When InLiTe2 (No. 156) is calculated with PW91 (remark: without LO-TO splitting), the highest phonon wavenumber at q = 0 (without LO–TO splitting) is 335 cm^-1. When Pb4SSe2Te (No. 25) is calculated with GFN1-xTB (tight binding) (remark: without LO-TO splitting), the highest phonon wavenumber at q = 0 (without LO–TO splitting) is 249 cm^-1. We ran DFT (PBE) on Ag2BaSe2 (No. 139) (-2% equibiaxial strain in (001)) (remark: without LO-TO splitting) and found that its highest phonon wavenumber at q = 0 (without LO–TO splitting) is 157 cm^-1. When β-Li3Sb (keeping the Li3Bi lattice) is calculated with DFT (LDA) (remark: without LO-TO splitting), the highest phonon wavenumber at q = 0 (without LO–TO splitting) is 321 cm^-1. When PbZnEr (No. 216) is calculated with SevenNet-l3i5 (machine-learned potential) (remark: not the ground state; without LO-TO splitting), the highest phonon wavenumber at q = 0 (without LO–TO splitting) is 154 cm^-1. We ran PET-OMat-S (machine-learned potential) on Ta2LiCsO6 (No. 225) (2.5 GPa) (remark: without LO-TO splitting) and found that its highest phonon wavenumber at q = 0 (without LO–TO splitting) is 867 cm^-1. We ran DFT (PBEsol) on CuScS2 (No. 156) (uniaxially strained by -2.4% along [0001], zero transverse strain) (remark: without LO-TO splitting) and found that its highest phonon wavenumber at q = 0 (without LO–TO splitting) is 387 cm^-1. When TiN (+1% equibiaxial strain in (001)) is calculated with DFT (PBEsol) (remark: without LO-TO splitting), the highest phonon wavenumber at q = 0 (without LO–TO splitting) is 544 cm^-1. We ran MACE-MPA-0 (machine-learned potential) on Cu3IBr2 (P-3m1) (remark: without LO-TO splitting) and found that its highest phonon wavenumber at q = 0 (without LO–TO splitting) is 120 cm^-1. We ran PBE+D3(BJ) on CuSbPI (No. 156) (remark: without LO-TO splitting) and found that its highest phonon wavenumber at q = 0 (without LO–TO splitting) is 273 cm^-1. When SnSi3O8 (No. 42) is calculated with DFT (PBEsol) (remark: without LO-TO splitting), the highest phonon wavenumber at q = 0 (without LO–TO splitting) is 1190 cm^-1. We ran PET-OMat-S (machine-learned potential) on Ge2SSe (No. 166) (remark: without LO-TO splitting) and found that its highest phonon wavenumber at q = 0 (without LO–TO splitting) is 178 cm^-1. When CsCl-type PdMg (No. 221) (+1% uniaxial strain parallel to [001]) is calculated with DFT (r2SCAN) (remark: without LO-TO splitting), the highest phonon wavenumber at q = 0 (without LO–TO splitting) is 247 cm^-1. We ran GFN1-xTB (tight binding) on InGaAl2P4 (P3m1) (remark: without LO-TO splitting) and found that its highest phonon wavenumber at q = 0 (without LO–TO splitting) is 393 cm^-1. In the lab, unstrained SiO2 (P3221) shows a highest zone-centre phonon of 1157 cm⁻¹ (1.5 K, infrared reflectivity fit). When low quartz (SiO2) (+2% equibiaxial strain in (0001)) is calculated with DFT (PBEsol) (remark: without LO-TO splitting), the highest phonon wavenumber at q = 0 (without LO–TO splitting) is 1147 cm^-1. We ran DFT (PBEsol) on cubic perovskite MoPbO3 (No. 221) (remark: without LO-TO splitting) and found that its highest phonon wavenumber at q = 0 (without LO–TO splitting) is 583 cm^-1.